Crystal, Space group, Case, Functional, Remark, Result, measured
rhombohedral Zn2PI, R3m, "sheet, 2 layers", HSE06+D3(BJ), -, theoretical E_g 1.91 eV, -
(0 0 1)-oriented orthorhombic cadmium antimonide surface, Pbca, 8.7 Å film, PBE, -, ionization potential 4.46 eV, -
cubic Li2PtSb, F-43m, "Bi-on-Sb substitution (Bi_Sb), 1 in 8", PBE, -, substitution energy 0.64 eV, -
WNbO4, Cmmm, "N substituting for O (next to 1 Nb and 2 W), 25% N", AM05, -, electronic DOS in a window of about ±0.4 eV centered on the Fermi energy 0.486 states/eV per atom, -
In5As4Sb, R3m, "Fe substituting for In (site 5 of 5), 6.67% Fe", PBE, "doubtful: the moment doesn't fit the electron count, so bands are partly filled on this k-mesh", total spin magnetic moment of the cell 4.337 Bohr magnetons; highest spin moment of any atom 3.192 Bohr magnetons, -
orthorhombic TiPBr, Pmmn, -, PBE+D3(BJ), -, compression modulus 35 GPa, -
tetragonal ordered InSb0.5P0.5, P-4m2, -, LDA, -, mean atomic volume 28.9 Å3/atom, -
L10 NiFe, P4/mmm, "(110) surface, 8.9 Å film", PBEsol, doubtful: it includes the strain energy of another functional's geometry, surface energy 2.75 J m-2, -
cubic ordered Hf0.25Zr0.75N, Pm-3m, "Ta-on-Hf substitution (Ta_Hf), 1 in 4", PBEsol, -, electronic DOS in a window of about ±0.4 eV centered on the Fermi energy 0.301 states/eV per atom, -
tetragonal V2Fe2BiAs, P-4m2, -, SevenNet-l3i5 (machine-learned potential), -, mean atomic volume 15.8 Å3/atom, -
tetragonal cadmium, I4/mmm, -, LDA, -, electronic DOS in a window of about ±0.2 eV centered on the Fermi energy 0.309 states/eV per atom; average v_F 14.21 10⁵ m/s, -
AlIn4GaTe3Se3, -, sheet, PBEsol, -, mixing enthalpy ΔH_mix with respect to In5GaTe3Se3 and Al5GaTe3Se3 in the same 2D structure -0.045 meV/atom, -
tetragonal FeCoNi, I4mm, -, PBE, -, compression modulus 184 GPa, "FeCoNi (alloy, Fm-3m): bulk modulus 177 GPa (from single-crystal sound velocities)"
rhombohedral Al5N2P2As, R3m, -, SevenNet-0 (machine-learned potential), -, elastic modulus C44 35.02 GPa; ν_VRH 0.341; Vickers hardness (empirical model) 5.024 GPa; longitudinal wave speed c_L in a polycrystal 6.786 km s⁻¹; isotropic aggregate V_S 3.334 km s⁻¹; elastic Debye temperature θ_D 436.6 K, -
Cs3Rb3Cl3IBr2, Cmm2, "(100) surface, 8.7 Å film", HSE06, -, theoretical E_g^dir 4.668 eV, -
(1 1 0)-oriented tetragonal NiRu surface, P4/mmm, 7.2 Å film, PBEsol, -, mean nearest-neighbour distance 2.474 Å; geometric slab thickness excluding atomic radii 5.302 Å; shortest nearest-neighbor distance 2.460 Å, -
tetragonal Zn6Te5Se, P-4m2, -, LDA, -, heat of formation -0.46 eV/atom, -
(1 1 0)-oriented chalcopyrite copper indium sulfide surface, I-42d, 5.9 Å film, r²SCAN, -, theoretical E_g 1.15 eV, "bulk CuInS2 (chalcopyrite, I-42d): band gap 1.53 eV"
tetragonal Pd2Ni3, I4/mmm, -, PBE, -, unit-cell parameter a 2.675 Å; lattice parameter c 17.83 Å; D_calc 10.12 g/cm^3; mean nearest-neighbour distance 2.528 Å; shortest nearest-neighbor distance 2.458 Å, -
trigonal WMo3S3Se5, P3m1, "Sb-on-S substitution (Sb_S) (site 2 of 3), 1 in 9", PBE+D3(BJ), doubtful, total spin magnetic moment of the cell 0.179 Bohr magnetons; highest spin moment of any atom 0.023 Bohr magnetons, -
monoclinic Bi2TaNbO8, Pm, -, SevenNet-0 (machine-learned potential), -, highest Γ-point phonon frequency of the simulation cell 723.5 cm⁻¹, -
(11-20)-oriented rhombohedral TiNbC2 surface, R-3m, 6.2 Å film, rSCAN, -, electronic DOS in a window of about ±0.2 eV centered on the Fermi energy 0.517 states/eV per atom, -
orthorhombic CdHgZnTe3, Imm2, -, SevenNet-l3i5 (machine-learned potential), -, mean atomic volume 34.2 Å3/atom, -
tetragonal ordered W0.5Mo0.5O3, P4mm, "neutral W on the Mo site (W_Mo), 32-atom cell, from the pure elements", PBE, doubtful, formation energy E_f -0.95 eV, -
β-GaS, P63/mmc, "neutral Li interstitial, 32-atom cell, Ga-rich", SevenNet-l3i5+D3(BJ) (machine-learned potential), -, formation energy E_f -1.86 eV, -
monoclinic Y2ScIn3AlGaN8, Cm, -, PBE, -, mean atomic volume 12.5 Å3/atom, -
orthorhombic Sc2Pt3Si2, Pbam, -, MACE-MPA-0 (machine-learned potential), -, mean atomic volume 16.2 Å3/atom, "volume 15.87 Å³/atom (298 K, diffraction)"
tetragonal Ba2CaPbNb4O12, I4/mmm, -, PBEsol, -, mean atomic volume 13.2 Å3/atom, -
trigonal Ca2Mg4AsBi3, P3m1, "neutral Mg vacancy (V_Mg) (site 1 of 4), 30-atom cell, from the pure elements", r²SCAN, -, formation energy E_f 2.16 eV, -
tetragonal HfAgGa2, P4/mmm, "neutral Hf on the Ag site (Hf_Ag), 32-atom cell", r2SCAN+rVV10, -, electronic DOS in a window of about ±0.4 eV centered on the Fermi energy 0.352 states/eV per atom, -
zinc-blende Si0.5Ge0.5, F-43m, "As-on-Ge substitution (As_Ge), 12.5% As", PBE, -, unit-cell parameter a 5.620 Å; mean distance between the dopant and its 4 nearest neighbours 2.479 Å; change in cell volume per atom 0.372 %, -
In2SeS, P63mc, -, r2SCAN+D3(BJ), -, heat of formation -0.71 eV/atom, -